Calculations on rhombohedral La3ScO6 in R-3 with HSE06 yield an average volume per atom of 16.4 Å³/atom.

With r2SCAN+D4, we obtain for rhombohedral niobium(IV) selenide in R-3m an average volume per atom of 22.8 Å³/atom. As measured, NbSe2 (P-6m2) has a volume of 22.24 Å³/atom (diffraction).

With r²SCAN, we obtain for triclinic NaLaSn2(P2S6)2 in P1 (no spin) an average volume per atom of 23.3 Å³/atom.

Calculations on monoclinic Y8Pt8O27 in C2 with r²SCAN yield an average volume per atom of 12.2 Å³/atom.

With r2SCAN+rVV10, we obtain for Ni5SbTe2 in I4/mmm an average volume per atom of 16.9 Å³/atom.

Calculations on orthorhombic Zr3O2 in Amm2 with PBEsol yield an average volume per atom of 14.8 Å³/atom.

With r²SCAN, we obtain for triclinic K2HgCd3Te5 in P-1 an average volume per atom of 37.5 Å³/atom.

Calculations on rhombohedral Ge3Se4 in R-3m with r2SCAN+D3 yield an average volume per atom of 22.0 Å³/atom.

Calculations on BaAuSbTe3 in P21/c with r²SCAN yield an average volume per atom of 33.3 Å³/atom.

Calculations on hexagonal ordered WSe1.5S0.5 in P6_3/mmc with r2SCAN+rVV10 yield an average volume per atom of 20.1 Å³/atom.

Calculations on orthorhombic diyttrium triselenide in Immm (no spin) with r²SCAN yield an average volume per atom of 29.4 Å³/atom.

Calculations on trigonal Al2Ti5N8H2 in P-3m1 with r²SCAN yield an average volume per atom of 9.6 Å³/atom.

With r²SCAN, we obtain for rhombohedral Mg4Ta2WO12 in R-3 an average volume per atom of 10.6 Å³/atom.

Calculations on orthorhombic NaLi11Ag6BiSb5 in Pmm2 with r²SCAN yield an average volume per atom of 18.7 Å³/atom.

With r2SCAN+rVV10, we obtain for MgIn2S4 in C2/m an average volume per atom of 21.6 Å³/atom. Experimentally, MgIn2S4 (Fd-3m) has a volume of 21.80 Å³/atom (diffraction).

Calculations on rhombohedral Ag2Te5 in R-3m with vdW-DF-cx yield an average volume per atom of 26.7 Å³/atom.

With r²SCAN, we obtain for hexagonal HoNbB4 in P6/mmm an average volume per atom of 10.3 Å³/atom.

With HSE06, we obtain for rhombohedral ZnBe3Se4 in R3m an average volume per atom of 18.5 Å³/atom.

With HSE06, we obtain for orthorhombic HfTi2O6 in Pbcn an average volume per atom of 10.8 Å³/atom.

With r²SCAN, we obtain for hexagonal KBeH3 in P6_3/mmc an average volume per atom of 10.6 Å³/atom. Measurements on KBeH3 (P21/c) find a volume of 16.82 Å³/atom (diffraction).

With r2SCAN+rVV10, we obtain for monoclinic K4(O2)F2 in C2/m an average volume per atom of 18.1 Å³/atom.

With r2SCAN+rVV10, we obtain for orthorhombic CsCuZrSe3 in Cmcm an average volume per atom of 26.4 Å³/atom. In the lab, it shows a volume of 26.32 Å³/atom (153 K, diffraction).

With r²SCAN, we obtain for cubic Ir8Pt8BeSi7 in F-43m an average volume per atom of 14.8 Å³/atom.

Calculations on triclinic ordered Ba0.5Ca0.5O2 in P-1 with r²SCAN yield an average volume per atom of 15.1 Å³/atom.